Simulation summary

monoclinic Ag8CuSn2 (C2/m) by HSE → density of states within about 0.4 eV of the Fermi level 0.243 states/eV per atom
Sc3PdO (Cmcm) by HSEsol → density of states within about 0.4 eV of the Fermi level 0.561 states/eV per atom
orthorhombic TaRhZn2 (Cmm2) by r²SCAN+SOC → volume 15 Å³/atom
orthorhombic Co2Pt6Ni (Fmmm), V_Pt (q = 0) (next to 3 Co, 1 Ni and 8 Pt), 27-atom simulation cell by PBEsol+DMFT → largest lasting moment of a d shell in the paramagnet 1.702 μB, largest instantaneous moment of a d shell 1.972 μB
Cs3RbCu2As2 (Pm), Ba substituting for Rb, 1 in 4 by r²SCAN → calculated gap between filled and empty levels 0.000 eV
rhombohedral CoPt3Cu3 (R3m) by r²SCAN → lowest optical phonon at the zone centre (negative if imaginary) 30.11 cm⁻¹
Ag3SiTe4 (I-42m), Br substituting for Te, 1 in 16 by r²SCAN → substitution energy -0.8 eV
Cs2TlAs (P21/m) by TASK (remark: doubtful) → hole mass (harmonic mean over directions) 0.918 m_e
triclinic GaAsS3Se (P1), Se_S (q = 0) (site 3 of 3), 36-atom simulation cell by WC → calculated widest gap near the Fermi level 1.323 eV, calculated gap between filled and empty levels 1.323 eV
hexagonal Ca3PdGa3Sn2 (P-62m) by LDA → density of states within about 0.4 eV of the Fermi level 0.407 states/eV per atom
trigonal In2Ga2PSb3 (P3m1) by GGA-PBEsol → elastic constant C44 21.29 GPa, Poisson's ratio (Hill average) 0.283, Vickers hardness (empirical estimate) 3.904 GPa, longitudinal speed of sound in a polycrystal 3.963 km/s, transverse speed of sound in a polycrystal 2.179 km/s, elastic Debye temperature 234.9 K
RbHg2InTe4 (I222) by GGA-PBEsol → hole mass (harmonic mean over directions) 0.875 m_e, shear modulus (Hill average) 7.65 GPa, Young's modulus (Hill average) 19.58 GPa, Poisson's ratio (Hill average) 0.280, longitudinal speed of sound in a polycrystal 2.006 km/s
rhombohedral Mn2Cr3FeO8 (R-3m), Fe_Mn (q = 0), 28-atom simulation cell by r²SCAN+rVV10 (remark: doubtful: the moment doesn't fit the electron count, so bands are partly filled on this k-mesh) → net spin moment of the cell 7.949 μB, largest spin moment on one atom 4.061 μB
Mg2Y2Cu (Ibam), (110) surface, 11.5 Å film by LDA (remark: doubtful: it includes the strain energy of another functional's geometry) → surface energy 1.0 J/m2
BaZrIr (P4/nmm), (100) surface, 9.3 Å film by r²SCAN → mean distance to the nearest neighbour 2.774 Å, distance between the film's outermost nuclei 7.304 Å, shortest distance between two atoms 2.514 Å
trigonal AcScTeO6 (P312), Sc_i (q = 0), 27-atom simulation cell, with respect to the elemental phases by SevenNet-l3i5 (machine-learned potential) → formation energy -3.1 eV
monoclinic Au4Ag2CdSn2 (Cm) by BEEF-vdW (remark: doubtful: the cell and its end members may not have kept one structure) → energy of mixing from Au4Ag2Cd3 and Au4Ag2Sn3 in the C2/m structure 3.585 meV/atom
γ′-trinickel aluminide (Pm-3m), Fe_Al, dopant: Fe, 12.5% by MS0 → density of states within about 0.4 eV of the Fermi level 0.435 states/eV per atom, spin polarisation near the Fermi level -44.36 %, net spin moment of the cell 12.82 μB, largest spin moment on one atom 3.211 μB
hexagonal BaZnGa (P63/mmc), Ca_Ba, substituted fraction x = 1/8 by SevenNet-l3i5 (machine-learned potential) → substitution energy 0.2 eV
tetragonal MnCo2Ge (P4/mmm) by HSEsol → density of states within about 0.4 eV of the Fermi level 0.484 states/eV per atom, spin polarisation near the Fermi level -34.82 %, largest spin moment on one atom 3.631 μB [experiment: MnCo2Ge (Fm-3m): ordered moment 3.25 μB (for Mn, XMCD)]
GaAlS3 (Pnma), (010) surface, 3.6 Å film by HSE → surface energy 0.3 J/m2
Hg3Zn2Te5 (C2), (100) surface, 15.0 Å film by GGA-PBEsol → surface energy 0.5 J/m2
monoclinic Cr7Se8 (C2/m) by MS-PBEl → density of states within about 0.4 eV of the Fermi level 0.485 states/eV per atom, spin polarisation near the Fermi level 9.41 %, largest spin moment on one atom 3.445 μB
monoclinic Fr4NaAg3S4 (C2/m) by HSE → electron effective mass 0.47 m_e
α-V2O5 (Pmmn), (100) surface, 7.1 Å film by GGA-PBEsol → ionization potential 7.6 eV
cubic ScRhCoIn(1 1 0) slab (F-43m), 11.0 Å thin film by LDA (remark: doubtful: it includes the strain energy of another functional's geometry) → surface energy 1.8 J/m2
tetragonal Ir5InAl4 (P4/mmm) by r²SCAN → lattice constant a 2.982 Å, lattice constant c 15.86 Å
In3Ga3P4As2 (Pmm2), neutral P-on-In antisite (next to 2 As and 2 P), 24-atom cell by HSEsol → calculated widest gap near the Fermi level 0.707 eV, calculated gap between filled and empty levels 0.707 eV
β-RbCO2(0 1 0) slab, 11.3 Å thin film by r²SCAN → surface energy 1.5 J/m2
CuAu-ordered copper aluminum diselenide, Pb_Cu, substituted fraction x = 1/8 by r²SCAN+rVV10 → substitution energy 1.8 eV
LaYRuPd (F-43m), (110) surface, 7.4 Å film by HSE → work function 3.3 eV
tetragonal Ti5CrSi2 (P-4m2) by GGA-PBEsol → density of states within about 0.4 eV of the Fermi level 1.399 states/eV per atom, energy of mixing from Ti3Si and Cr3Si in the Pm-3n structure 36.83 meV/atom